- Nb6Zn7 in R-3m, -4.5% biaxial strain in the (0001) plane: PBE+SOC DOS near EF (about ±0.4 eV) 0.620 states/eV per atom
- ZrO2 in P42/nmc: DFT (PBE) cell volume per atom 12 Å³/atom [experiment: volume = 11.16 Å³/atom (diffraction)]
- Bi2S3 in R-3m, rhombohedral, uniaxially strained by -1% along [11-20]: CHGNet 0.3.0+D3(BJ) (machine-learned potential) strain-induced change in total energy 0.044 meV/atom, stress along the uniaxial loading direction (positive for tension) 0.000 GPa
- GaAl2PAs2 in P3m1, trigonal, uniaxially strained by +1.5% along [0001]: PET-MAD-S 1.6 (machine-learned potential) strain-induced change in total energy 1.959 meV/atom, stress along the uniaxial loading direction (positive for tension) 1.933 GPa
- CuFeZr2F11 in C2/m, monoclinic: r2SCAN meta-GGA magnetic moment per atom 0.3 μ_B/atom
- Hg2AsF in R3m, rhombohedral: PET-MAD-S 1.6 (machine-learned potential) cell volume per atom 25 Å³/atom
- ordered Mg0.25Zn0.75Te in P6_3mc, hexagonal, constrained to the Zn3CdTe4 lattice: DFT (PBEsol) average electron effective mass 0.11 m_0
- Co2NiPtGe2Si2 in I4mm, tetragonal: MACE-MPA-0 (machine-learned potential) cell volume per atom 13 Å³/atom
- Mn in Im-3m, cubic: DFT (PBE) (remark: not the ground state) elastic tensor component C12 242.5 GPa, elastic tensor component C44 141.6 GPa, largest local magnetic moment (spin contribution) 0.789 μ_B, isotropic Poisson ratio (VRH) 0.394 [experiment: Mn (cubic): Poisson's ratio = 0.24; Mn (γ): ordered moment = 2.3 μB (for Mn, antiferromagnetic state)]
- YCI, two-dimensional (2D) nanosheet, +2.25% uniaxial strain along the shortest lattice vector: r2SCAN meta-GGA WF 4.4 eV
- In2GaAlSe6 in R3: DFT (PBEsol) (remark: doubtful: it includes the strain energy of another functional's geometry) ΔEf -0.5 eV atom⁻¹
- hcp La in P6_3/mmc, hexagonal: PBEsol+SOC mean magnitude of the group velocity on the Fermi surface 3.492 10⁵ m/s
- MgHg2CoO4 in Cm, monoclinic, constrained to the MgCd2CoO4 lattice: DFT (PBEsol) DOS near EF (about ±0.4 eV) 0.420 states/eV per atom, largest local magnetic moment (spin contribution) 2.186 μ_B
- CoCu2Al in Immm, orthorhombic, +0.75% isotropic strain within the (001) plane: EAM (force field) strain-induced change in total energy 0.927 meV/atom, mean biaxial stress (tension positive) 1.530 GPa
- ordered Mg0.5Zn0.5O in Cm, monoclinic: DFT-LDA average electron effective mass 0.27 m_0
- Sn2PtS4Se2 in P-3m1, trigonal: rev-vdW-DF2 average electron effective mass 0.33 m_0
- Ge4SSe2Te in Cm, monoclinic: rev-vdW-DF2 ΔEf -0.2 eV atom⁻¹
- HfZrP2I2, sheet: DFT (PBE) (remark: doubtful) CBM depth below vacuum 4.7 eV
- antifluorite Mg2Pb: DFT (PBEsol) cell volume per atom 27 Å³/atom [experiment: volume = 26.38 Å³/atom (293 K, diffraction)]
- Ge2SiN4 in P2_1/m, monoclinic, +3% isotropic strain within the (001) plane: DFT (PBE) (remark: doubtful) strain-induced change in total energy 23.38 meV/atom
- eskolaite (Cr2O3): rigid-ion Morse (force field) cell volume per atom 10 Å³/atom [experiment: volume = 9.64 Å³/atom (diffraction)]
- GaAl7N8 in Cm: HSE06@PBE calculated band gap 5.2 eV
- TiSiC2 in P3m1, trigonal: PET-OMat-S (machine-learned potential) bulk modulus B 178 GPa
- rock-salt SnSb: PET-OMat-S (machine-learned potential) cell volume per atom 29 Å³/atom [experiment: volume = 28.79 Å³/atom (diffraction)]